First-principles data

We ran PBE on TbFe2Al10 intermetallic (space group #63) and found that its average volume per atom is 15.6 Å3/atom.
We ran LDA on indium gallium aluminum oxide (InGaAl2O6) (space group #8) (-0.5% biaxial strain in the (001) plane) and found that its unit-cell parameter a is 11.30 angstrom, its unit cell dimension b is 2.969 angstrom, its c lattice constant is 6.204 angstrom, its theoretical density is 5.526 g/cc, its avg. NN distance rNN is 1.870 angstrom and its shortest O–neighbor distance in the first coordination shell is 1.739 angstrom.
When potassium phosphide (KP2) (space group #227) is calculated with PBE+D3(BJ) (remark: doubtful), the electronic DOS in a window of about ±0.2 eV centered on the Fermi energy is 0.804 states/eV per atom.
In experiments on unstrained TiSe2 (P-3m1), the volume is 21.80 Å³/atom (diffraction). We ran r²SCAN+rVV10 on 1T-TiSe2 (+1.6% biaxial strain in the (0001) plane) and found that its average volume per atom is 22.5 Å3/atom.